First-principles data

Q: What does rev-vdW-DF2 give for CdSiAsCl [P3m1]?
A: The density is 4.058 g/cm³, the mean distance to the nearest neighbour is 2.535 Å, the lattice constant a is 4.166 Å, the lattice constant c is 13.66 Å and the mean distance from the As site to its first shell of neighbours is 2.577 Å.

Task: estimate the PBE result for SnMnSe₃ [R3] (antiferromagnetic order between adjacent (0001) planes).
Answer: density 5.509 g/cm³ and mean distance to the nearest neighbour 2.578 Å

Q: What does PBE give for ordered CaZr₀.₅Ti₀.₅O₃ [Pmm2]?
A: The density is 3.788 g/cm³, the mean distance to the nearest neighbour is 2.003 Å, the lattice constant a is 3.894 Å, the lattice constant b is 7.743 Å and the mean distance from the Ca site to its 12 nearest neighbours is 2.857 Å.

Q: What does PBEsol give for ScBAlN₃ [P3m1]?
A: The density is 4.171 g/cm³, the mean distance to the nearest neighbour is 1.981 Å, the lattice constant a is 2.870 Å, the lattice constant c is 6.961 Å and the mean distance from the B site to its 6 nearest neighbours is 1.918 Å.

Task: estimate the PBEsol result for ordered ZnS₀.₅Te₀.₅ [P3m1].
Answer: density 5.138 g/cm³, mean distance to the nearest neighbour 2.402 Å, lattice constant a 4.038 Å, lattice constant c 6.646 Å and mean distance from the Zn site to its 4 nearest neighbours 2.485 Å

Q: What does PBEsol give for Co₂As [P4/nmm]?
A: The density is 9.011 g/cm³, the mean distance to the nearest neighbour is 2.270 Å, the lattice constant a is 3.508 Å, the lattice constant c is 5.773 Å and the mean distance from the Co site to its first shell of neighbours is 2.521 Å.
As measured, Co2As (phase not stated) has a density of 8.28 g/cm³.

Task: estimate the PBE result for KLaCrO4 [Cmmm] (Amm2 order with 67% unlike pairs).
Answer: density 5.197 g/cm³, mean distance to the nearest neighbour 2.099 Å, lattice constant a 5.462 Å, lattice constant b 12.59 Å and lattice constant c 5.464 Å

Task: estimate the r2SCAN result for ScK₂BO₄ [F4̄3m].
Answer: density 2.722 g/cm³, mean distance to the nearest neighbour 1.976 Å, lattice constant a 7.846 Å and mean distance from the Sc site to its 4 nearest neighbours 1.925 Å

Q: What does PBEsol give for SbNbO₄ [P2₁/c]?
A: The density is 5.724 g/cm³, the mean distance to the nearest neighbour is 1.936 Å, the lattice constant a is 7.557 Å, the lattice constant b is 5.372 Å, the lattice constant c is 8.096 Å and the β of the conventional cell is 100.3 °.
In the lab, SbNbO4 (stibiocolumbite, Pna21) shows a density of 5.68 g/cm³ (calculated from unit cell, X-ray).

Task: estimate the PBEsol result for Na2ZnSiO4 [C2221].
Answer: density 3.303 g/cm³, mean distance to the nearest neighbour 1.841 Å, lattice constant a 7.563 Å, lattice constant b 7.623 Å, lattice constant c 7.096 Å and mean distance from the Si site to its 4 nearest neighbours 1.648 Å
In the lab, Na2ZnSiO4 (Pc) shows a density of 3.4 g/cm³ (single crystal).

Q: What does PBE give for 2H-Au?
A: The density is 17.95 g/cm³, the mean distance to the nearest neighbour is 2.924 Å, the lattice constant a is 2.924 Å, the lattice constant c is 4.923 Å and the shortest distance from Au to another atom is 2.924 Å.
In experiments on Au (P63/mmc), a = 2.9, c = 4.88 Å (diffraction). In experiments on Au (fcc, Fm-3m), the density is 19.29 g/cm³ (273 K).

Task: estimate the PBE result for ordered TlCdCl₁.₅I₁.₅ [P4̄m2].
Answer: density 4.852 g/cm³, mean distance to the nearest neighbour 2.941 Å, lattice constant a 5.029 Å, lattice constant c 15.16 Å and mean distance from the Tl site to its 12 nearest neighbours 4.038 Å